In the lab, unstrained In2Ge2O7 (C2/m) shows a volume of 12.73 Å³/atom (300 K, diffraction). When thortveitite-type indium germanate (space group C2/m) (-1.5% axial strain in the [001] direction) is calculated with PBEsol, the volume per atom is 13.0 Å³/atom.
When MgLa2O4 (space group I4/mmm) (+1.5% shear strain between [110] and [001]) is calculated with PBEsol (remark: doubtful), the harmonic average of the effective mass of holes over crystal directions is 1.719 m_0.
When CoTi (Pm-3m) is measured, the bulk modulus is 154 GPa. When CoTi (space group Pm3̄m) is calculated with PBEsol (remark: not the ground state), the compression modulus is 177 GPa.
We ran RPBE on RbAgCuBr₄ (space group P4₂/mmc) (+2% biaxial strain parallel to (100), zero out-of-plane strain) and found that its average DOS within approximately ±0.4 eV of the Fermi level is 0.331 states/eV per atom, its strain energy is 3.406 meV atom⁻¹ and its avg. in-plane stress (+ = tension) is 0.661 GPa.
When Sr₂TiCrO₆ (space group P4/mmm) is calculated with SevenNet-0 (machine-learned potential), the isotropic shear modulus μ (Hill approximation) is 65.32 GPa, the isotropic Young's modulus in the Voigt–Reuss–Hill (VRH) scheme is 171.2 GPa, the stiffness matrix element C11 is 215.5 GPa, the stiffness matrix element C12 is 125.6 GPa, the stiffness matrix element C13 is 113.2 GPa and the stiffness matrix element C33 is 218.9 GPa.
Measurements on MgTiO3 (R-3) find a highest zone-centre phonon of 714 cm⁻¹ (powder, 293 K, Raman spectroscopy). When geikielite (magnesium titanate) (space group R3̄) is calculated with PET-MAD-S 1.6 (machine-learned potential) (remark: without LO-TO splitting), the highest-frequency Γ mode without LO–TO splitting is 694 cm⁻¹.
We ran HSE06 on a 2D sheet of chromium silicon telluride (CrSiTe₃) (strained +2% along both in-plane axes) and found that its magnetization M is 0.60 μB/atom.
When CsNaH₂ (space group R3̄m) is calculated with PBEsol, the stiffness matrix element C33 is 35.89 GPa and the stiffness matrix element C44 is 12.35 GPa.
We ran rev-vdW-DF2 on TaNbAs2P2 (space group Cm) (+3% uniaxial strain along [001]) and found that its calculated bandgap energy is 0.00 eV.
We ran MACE-MPA-0 (machine-learned potential) on LiLaRu₂O₆ (space group Imm2) (remark: without LO-TO splitting) and found that its highest-frequency Γ mode without LO–TO splitting is 593 cm⁻¹.
We ran PBE on wurtzite BAs (space group P63mc) (+1% biaxial strain in the (0001) plane) and found that its static relative permittivity is 9.8.
We ran PBEsol on a 2D sheet of TiZrPTe₂ and found that its average DOS within approximately ±0.2 eV of the Fermi level is 0.464 states/eV per atom.